Calculated properties

At the r²SCAN+rVV10 level, Cd3MnS4 in P3m1, #156 shows an atomic volume of 24.1 Å^3/atom.
According to r²SCAN, Pt2Ge3 in Pnma, #62 has an atomic volume of 17.6 Å^3/atom.
According to r²SCAN, La2Pd2Pb in P4/mbm, #127 has an atomic volume of 25.3 Å^3/atom. Measurements on La2Pd2Pb (P4/mbm) find a volume of 24.87 Å³/atom (diffraction).
According to r²SCAN+D4, beta-HfNI has an atomic volume of 20.9 Å^3/atom.
According to r²SCAN+rVV10, TlInSn2S4 in P2/m, #10 has an atomic volume of 23.6 Å^3/atom.
According to r²SCAN+rVV10, ScInS2 in R-3m has an atomic volume of 22.3 Å^3/atom.
According to r²SCAN, MgGa2Te2Se2 in P1 has an atomic volume of 29.1 Å^3/atom.
According to r²SCAN, YFe2H in C2/m has an atomic volume of 13.3 Å^3/atom.
According to HSE06, Sn3SiO8 in Cmmm has an atomic volume of 10.8 Å^3/atom.
At the r²SCAN level, Ba2YVO6 in Amm2 shows an atomic volume of 15.5 Å^3/atom.
According to HSE06, CsHgCl in P4/nmm, #129 has an atomic volume of 56.9 Å^3/atom.
According to r²SCAN+rVV10, CrPS4 in C2/m has an atomic volume of 20.2 Å^3/atom. Experimentally, CrPS4 (C2) has a volume of 20.16 Å³/atom (diffraction).